[PET-OMat-S (machine-learned potential)] W3Ag2Ni [P4/mmm] (remark: without LO-TO splitting): maximum zone-center phonon frequency (no LO-TO splitting) = 203 1/cm
[HSE06+D3] C18H10Cl2O2S2 [P-1], at 2 GPa: cell volume per atom = 10 Å³ per atom [measured: C18H10Cl2O2S2 (P-1) at ambient pressure: volume = 11.20 Å³/atom (130 K, diffraction)]
[r2SCAN] tetragonal CaFe2B2 [I4/mmm, #139]: Poisson's ratio (Hill) = 0.216, vL (polycrystal) = 6.415 km s⁻¹, speed of sound (shear waves, polycrystal) = 3.861 km s⁻¹, Debye temperature from elastic constants = 540.7 K
[PBEsol] Gd3Ga5O12 [Ia-3d]: bulk modulus B0 = 167 GPa [measured: bulk modulus = 171.9 GPa (garnet, single crystal, 298 K, Hill average of single-crystal constants, adiabatic, ultrasonic pulse)]
[r2SCAN+rVV10] monoclinic perfluoropentacene (C22F14) [P21/c, #14], -2% biaxial strain parallel to (010): cell volume per atom = 10 Å³ per atom [measured: unstrained C22F14 (P21/c): volume = 11.07 Å³/atom (173 K, diffraction)]
[PBEsol] rhombohedral La2Rh3Al [R-3m, #166]: cell volume per atom = 19 Å³ per atom
[B3PW91] rhombohedral CuGaSi2O6 [R3, #146], pressure: 5 GPa: calculated E_gap = 2.8 eV
[HSE06] Fe6PtPdMn2 [P4mm]: total magnetic moment per atom = 2.7 μB/atom
[r2SCAN] orthorhombic Ni3Cu3Ga2 [Pmmm, #47]: cell volume per atom = 12 Å³ per atom
[MACE-MPA-0 (machine-learned potential)] trigonal BaMgAg2As2O8 [P-3, #147]: bulk modulus B0 = 74 GPa
[r2SCAN] tetragonal AgCuSn [I4/mmm, #139]: cell parameter a = 4.184 Å, lattice constant c = 12.63 Å, density = 8.714 g cm⁻³, avg. NN distance rNN = 2.712 Å
[PBEsol] B4BiAsSb2 [Amm2], +0.8% biaxial strain in the (001) plane: E_onset (α = 10 μm⁻¹) = 2.482 eV, reflectivity at 589 nm = 37.88 %, index of refraction n for 589 nm light = 4.198, 589 nm extinction coefficient = 0.099, index of refraction n for 193 nm light = 1.412, 193 nm extinction coefficient = 3.208
[LDA] monoclinic AuAsSe [P21/m, #11], pressure: 6 GPa: calculated E_gap = 0.0 eV
[r2SCAN] rhombohedral Sr3Ta2O8 [R-3m, #166], +2% [1-100] uniaxial strain, lateral dimensions fixed: E(ε) − E(0) = 1.737 meV/atom, axial stress under uniaxial loading (tensile positive) = 2.034 GPa
[HSE06] LiPd2In [Fm-3m]: enthalpy of formation = -0.7 eV/atom
[PBEsol] cubic perovskite SrNbO3: electronic DOS in a window of about ±0.2 eV centered on the Fermi energy = 0.237 states/eV per atom
[MACE-MPA-0 (machine-learned potential)] Fe2Au6Ag [C2/m]: enthalpy of formation = 0.1 eV/atom
[r2SCAN] Cr5NiTe8 [P2/m]: total magnetic moment per atom = 1.2 μB/atom
[r2SCAN+D3(BJ)] TaNbS4 [P-3m1], -2% biaxial strain in the (0001) plane: strain component in the direction normal to (0001) = 0.516 %
[SevenNet-l3i5 (machine-learned potential)] tetragonal La5AgS8 [I-4, #82]: cell volume per atom = 24 Å³ per atom
[r2SCAN] monoclinic Hf7Mn2 [C2/m, #12]: cell volume per atom = 19 Å³ per atom
[PBEsol] orthorhombic Ba2SrY3Ag3Sn3 [Imm2, #44], +2% biaxial strain parallel to (100): electronic DOS in a window of about ±0.4 eV centered on the Fermi energy = 0.587 states/eV per atom, E(ε) − E(0) = 4.522 meV/atom, mean biaxial stress (tension positive) = 1.277 GPa
[PET-OMAD-S (machine-learned potential)] Nb3WSe6 [R3] (remark: doubtful: it relaxed to a cell whose proportions differ from the given one's by over 8%): GH = 62.67 GPa, E_Hill = 159.0 GPa, c11 = 154.3 GPa, c12 = 68.80 GPa, c13 = 97.40 GPa, c33 = 230.2 GPa
[PBEsol] Ga2Se3 [R-3]: enthalpy of formation = -0.4 eV/atom [measured: Ga2Se3 (cubic, F-43m): formation enthalpy = -408.8 kJ/mol (298 K)]
[r2SCAN] orthorhombic Hf3NbRu3Co [Amm2, #38]: electronic DOS in a window of about ±0.2 eV centered on the Fermi energy = 0.351 states/eV per atom, electron spin polarization in an energy window around EF = 33.96 %, maximum local spin moment = 1.630 μB
[optB88-vdW] trigonal PtTa2S2Se4 [P3m1, #156]: electronic DOS in a window of about ±0.2 eV centered on the Fermi energy = 0.737 states/eV per atom
[vdW-DF-cx+SOC] monoclinic HgMnF6 [C2/m, #12]: maximum local spin moment = 2.672 μB, maximum absolute site-resolved orbital moment m_orb = 0.030 μB
[TASK] hexagonal PuOs2 [P63/mmc, #194] (remark: doubtful): electronic DOS in a window of about ±0.4 eV centered on the Fermi energy = 1.491 states/eV per atom, electron spin polarization in an energy window around EF = 49.91 %, maximum local spin moment = 5.201 μB
[PBEsol] tetragonal CoAg2Cu2 [I4/mmm, #139]: total magnetic moment per atom = 0.3 μB/atom
[HSE06] cubic perovskite BaVO3: electronic DOS in a window of about ±0.2 eV centered on the Fermi energy = 0.163 states/eV per atom, electron spin polarization in an energy window around EF = 100 %, maximum local spin moment = 1.145 μB
[LDA] anti-CdI2-type tantalum hemicarbide, -3% biaxial strain parallel to (10-10) (remark: doubtful): mean Fermi speed = 3.896 10⁵ m/s
[rVV10] monoclinic C10H8N2S2 [P21/c, #14]: electron band mass = 1.62 m_0